{"compound": "Ga2AlP3", "space_group": "Pmm2", "method": "PET-OMAD-S (machine-learned potential)", "average lattice thermal conductivity at 300 K [W/(m·K)]": 35.80, "isotopically pure lattice thermal conductivity κ_pure at 300 K, averaged over x, y and z [W/(m·K)]": 36.55}
{"compound": "In3NO3", "space_group": "R-3m", "method": "PET-OMAD-S (machine-learned potential)", "average lattice thermal conductivity at 300 K [W/(m·K)]": 17.89, "basal-plane (⊥ c) lattice thermal conductivity at T = 300 K [W/(m·K)]": 16.70, "c-axis κ_lat at 300 K [W/(m·K)]": 20.29, "isotopically pure lattice thermal conductivity κ_pure at 300 K, averaged over x, y and z [W/(m·K)]": 17.92}
{"compound": "ordered AgAl0.5Ga0.5O2", "space_group": "P-3m1", "system": "1/1 superlattice", "method": "PET-OMAD-S+D3(BJ) (machine-learned potential)", "average lattice thermal conductivity at 300 K [W/(m·K)]": 29.47, "basal-plane (⊥ c) lattice thermal conductivity at T = 300 K [W/(m·K)]": 31.87, "c-axis κ_lat at 300 K [W/(m·K)]": 24.66, "isotopically pure lattice thermal conductivity κ_pure at 300 K, averaged over x, y and z [W/(m·K)]": 29.90}
{"compound": "MgCd2S3", "space_group": "P3m1", "system": "(0001)-plane biaxial strain: +3.6%", "method": "PET-OMAD-S (machine-learned potential)", "average lattice thermal conductivity at 300 K [W/(m·K)]": 10.39, "basal-plane (⊥ c) lattice thermal conductivity at T = 300 K [W/(m·K)]": 11.93, "c-axis κ_lat at 300 K [W/(m·K)]": 7.301, "isotopically pure lattice thermal conductivity κ_pure at 300 K, averaged over x, y and z [W/(m·K)]": 10.70}
{"compound": "InAl2PAs2", "space_group": "Imm2", "system": "at 2 GPa", "method": "PET-MAD-S 1.6+D3(BJ) (machine-learned potential)", "average lattice thermal conductivity at 300 K [W/(m·K)]": 26.07, "isotopically pure lattice thermal conductivity κ_pure at 300 K, averaged over x, y and z [W/(m·K)]": 26.11}
{"compound": "BaO", "space_group": "P63/mmc", "system": "at 2 gigapascals", "experiment": "BaO (Fm-3m) at ambient pressure: thermal conductivity = 3 W/(m K) (ceramic, 298 K), thermal conductivity = 3 W/(m K) (300 K, experimental value quoted from Landolt-Börnstein)", "method": "DFT (PBEsol)", "remark": "doubtful: two programs disagree under PBEsol", "average lattice thermal conductivity at 300 K [W/(m·K)]": 6.390, "basal-plane (⊥ c) lattice thermal conductivity at T = 300 K [W/(m·K)]": 5.385, "c-axis κ_lat at 300 K [W/(m·K)]": 8.401, "isotopically pure lattice thermal conductivity κ_pure at 300 K, averaged over x, y and z [W/(m·K)]": 6.406}
{"compound": "Sc2InAl3N6", "space_group": "P-3m1", "system": "(0001)-plane biaxial strain: +0.8%", "method": "PET-OMAD-S (machine-learned potential)", "average lattice thermal conductivity at 300 K [W/(m·K)]": 10.29, "basal-plane (⊥ c) lattice thermal conductivity at T = 300 K [W/(m·K)]": 10.87, "c-axis κ_lat at 300 K [W/(m·K)]": 9.126, "isotopically pure lattice thermal conductivity κ_pure at 300 K, averaged over x, y and z [W/(m·K)]": 10.30}
{"compound": "Sc2InGaN4", "space_group": "R3m", "method": "PET-OMat-S (machine-learned potential)", "average lattice thermal conductivity at 300 K [W/(m·K)]": 3.488, "basal-plane (⊥ c) lattice thermal conductivity at T = 300 K [W/(m·K)]": 4.160, "c-axis κ_lat at 300 K [W/(m·K)]": 2.144, "isotopically pure lattice thermal conductivity κ_pure at 300 K, averaged over x, y and z [W/(m·K)]": 3.491}
{"compound": "Li5NCl2", "space_group": "Immm", "method": "r2SCAN meta-GGA", "average lattice thermal conductivity at 300 K [W/(m·K)]": 2.080, "isotopically pure lattice thermal conductivity κ_pure at 300 K, averaged over x, y and z [W/(m·K)]": 2.099}
{"compound": "InGaBi2", "space_group": "P3m1", "method": "DFT (PBEsol)", "remark": "doubtful; metallic, and in good metals electrons carry most of the heat; the lattice part leaves out scattering by electrons, so may be too high", "average lattice thermal conductivity at 300 K [W/(m·K)]": 1.832, "basal-plane (⊥ c) lattice thermal conductivity at T = 300 K [W/(m·K)]": 1.843, "isotopically pure lattice thermal conductivity κ_pure at 300 K, averaged over x, y and z [W/(m·K)]": 1.833}
{"compound": "2H-CuAlO2", "system": "at 4 gigapascals", "experiment": "CuAlO2 (delafossite, R-3m) at ambient pressure: thermal conductivity = 3.5 W/(m K) (298 K), thermal conductivity = 3.5 W/(m K) (298 K, bulk material)", "method": "PET-MAD-S 1.6 (machine-learned potential)", "average lattice thermal conductivity at 300 K [W/(m·K)]": 66.05, "basal-plane (⊥ c) lattice thermal conductivity at T = 300 K [W/(m·K)]": 64.19, "c-axis κ_lat at 300 K [W/(m·K)]": 69.76, "isotopically pure lattice thermal conductivity κ_pure at 300 K, averaged over x, y and z [W/(m·K)]": 67.25}
{"compound": "AlTe", "space_group": "R-3m", "system": "C2/m symmetry prior to optimization", "method": "PET-OMat-S+D3(BJ) (machine-learned potential)", "average lattice thermal conductivity at 300 K [W/(m·K)]": 6.463, "basal-plane (⊥ c) lattice thermal conductivity at T = 300 K [W/(m·K)]": 9.240, "c-axis κ_lat at 300 K [W/(m·K)]": 0.908, "isotopically pure lattice thermal conductivity κ_pure at 300 K, averaged over x, y and z [W/(m·K)]": 6.720}
{"compound": "TiGe3O8", "space_group": "C222", "method": "PET-MAD-S 1.6 (machine-learned potential)", "average lattice thermal conductivity at 300 K [W/(m·K)]": 17.98, "isotopically pure lattice thermal conductivity κ_pure at 300 K, averaged over x, y and z [W/(m·K)]": 18.38}
{"compound": "BaSe3", "space_group": "P-421m", "system": "at 0.5 gigapascals", "experiment": "BaSe3 (P-421m) at ambient pressure: thermal conductivity = 1.07 W/(m K) (polycrystal, 295 K, total thermal conductivity of a semiconductor)", "method": "PET-MAD-S 1.6 (machine-learned potential)", "average lattice thermal conductivity at 300 K [W/(m·K)]": 1.008, "basal-plane (⊥ c) lattice thermal conductivity at T = 300 K [W/(m·K)]": 1.017, "c-axis κ_lat at 300 K [W/(m·K)]": 0.988, "isotopically pure lattice thermal conductivity κ_pure at 300 K, averaged over x, y and z [W/(m·K)]": 1.012}
{"compound": "KSbTe2", "space_group": "R-3m", "method": "r2SCAN meta-GGA", "remark": "doubtful", "average lattice thermal conductivity at 300 K [W/(m·K)]": 1.021, "basal-plane (⊥ c) lattice thermal conductivity at T = 300 K [W/(m·K)]": 1.151, "c-axis κ_lat at 300 K [W/(m·K)]": 0.762, "isotopically pure lattice thermal conductivity κ_pure at 300 K, averaged over x, y and z [W/(m·K)]": 1.024}
{"compound": "ordered Sn0.5Ge0.5S2", "space_group": "P-42c", "method": "PET-OMat-S (machine-learned potential)", "remark": "doubtful", "average lattice thermal conductivity at 300 K [W/(m·K)]": 2.381, "basal-plane (⊥ c) lattice thermal conductivity at T = 300 K [W/(m·K)]": 2.170, "c-axis κ_lat at 300 K [W/(m·K)]": 2.804, "isotopically pure lattice thermal conductivity κ_pure at 300 K, averaged over x, y and z [W/(m·K)]": 2.414}
{"compound": "wurtzite MgO", "experiment": "MgO (Fm-3m): thermal conductivity = 42 W/(m K) (298 K), thermal conductivity = 53 W/(m K) (300 K, time-domain thermoreflectance), thermal conductivity = 37 W/(m K) (ceramic, 300 K)", "method": "DFT (PBEsol)", "average lattice thermal conductivity at 300 K [W/(m·K)]": 96.61, "basal-plane (⊥ c) lattice thermal conductivity at T = 300 K [W/(m·K)]": 87.98, "c-axis κ_lat at 300 K [W/(m·K)]": 113.9, "isotopically pure lattice thermal conductivity κ_pure at 300 K, averaged over x, y and z [W/(m·K)]": 106.1}
{"compound": "In3AlP3As", "space_group": "Amm2", "method": "PET-MAD-S 1.6 (machine-learned potential)", "average lattice thermal conductivity at 300 K [W/(m·K)]": 27.75, "isotopically pure lattice thermal conductivity κ_pure at 300 K, averaged over x, y and z [W/(m·K)]": 27.85}
{"compound": "tetragonal zircon BiVO4", "experiment": "BiVO4 (C2/c): thermal conductivity = 1.74 W/(m K) (polycrystal, 96% dense, 295 K, laser flash diffusivity with DSC heat capacity)", "method": "r2SCAN meta-GGA", "average lattice thermal conductivity at 300 K [W/(m·K)]": 2.237, "basal-plane (⊥ c) lattice thermal conductivity at T = 300 K [W/(m·K)]": 1.886, "c-axis κ_lat at 300 K [W/(m·K)]": 2.941, "isotopically pure lattice thermal conductivity κ_pure at 300 K, averaged over x, y and z [W/(m·K)]": 2.238}
{"compound": "anatase (TiO2)", "system": "+4.5% shear, axes [100] and [001]", "experiment": "TiO2 (I41/amd): thermal conductivity = 13.9 W/(m K) (film, 345 nm, in the basal plane, 295 K, beam-offset time-domain thermoreflectance), thermal conductivity = 4.3 W/(m K) (film, 345 nm, along c, 295 K, time-domain thermoreflectance); TiO2 (anatase, I41/amd): thermal conductivity = 5.7 W/(m K) (300 nm polycrystalline sputtered film, through-thickness, electrical conductivity below 3 S/m, pulsed light heating thermoreflectance)", "method": "r2SCAN meta-GGA", "remark": "doubtful", "average lattice thermal conductivity at 300 K [W/(m·K)]": 9.047, "basal-plane (⊥ c) lattice thermal conductivity at T = 300 K [W/(m·K)]": 10.80, "c-axis κ_lat at 300 K [W/(m·K)]": 5.536, "isotopically pure lattice thermal conductivity κ_pure at 300 K, averaged over x, y and z [W/(m·K)]": 9.075}
{"compound": "zinc-blende AlP", "space_group": "F-43m", "system": "-1% strain applied along the [110] axis", "experiment": "unstrained AlP (zincblende, F-43m): thermal conductivity = 90 W/(m K) (298 K)", "method": "PET-OMAD-S (machine-learned potential)", "average lattice thermal conductivity at 300 K [W/(m·K)]": 87.95, "isotopically pure lattice thermal conductivity κ_pure at 300 K, averaged over x, y and z [W/(m·K)]": 87.95}
{"compound": "Mg4CdZnO6", "space_group": "P-3m1", "method": "r2SCAN meta-GGA", "remark": "doubtful: the result may have an error that comes from the set-up or the analysis", "average lattice thermal conductivity at 300 K [W/(m·K)]": 9.646, "c-axis κ_lat at 300 K [W/(m·K)]": 5.675, "isotopically pure lattice thermal conductivity κ_pure at 300 K, averaged over x, y and z [W/(m·K)]": 9.977}
{"compound": "CdAs2", "space_group": "I4122", "method": "PET-MAD-S 1.6 (machine-learned potential)", "average lattice thermal conductivity at 300 K [W/(m·K)]": 3.109, "basal-plane (⊥ c) lattice thermal conductivity at T = 300 K [W/(m·K)]": 2.472, "c-axis κ_lat at 300 K [W/(m·K)]": 4.384, "isotopically pure lattice thermal conductivity κ_pure at 300 K, averaged over x, y and z [W/(m·K)]": 3.128}
{"compound": "ordered Ga0.5Al0.5N", "space_group": "P3m1", "method": "PET-OMat-S (machine-learned potential)", "average lattice thermal conductivity at 300 K [W/(m·K)]": 160.0, "basal-plane (⊥ c) lattice thermal conductivity at T = 300 K [W/(m·K)]": 177.7, "c-axis κ_lat at 300 K [W/(m·K)]": 124.7, "isotopically pure lattice thermal conductivity κ_pure at 300 K, averaged over x, y and z [W/(m·K)]": 170.7}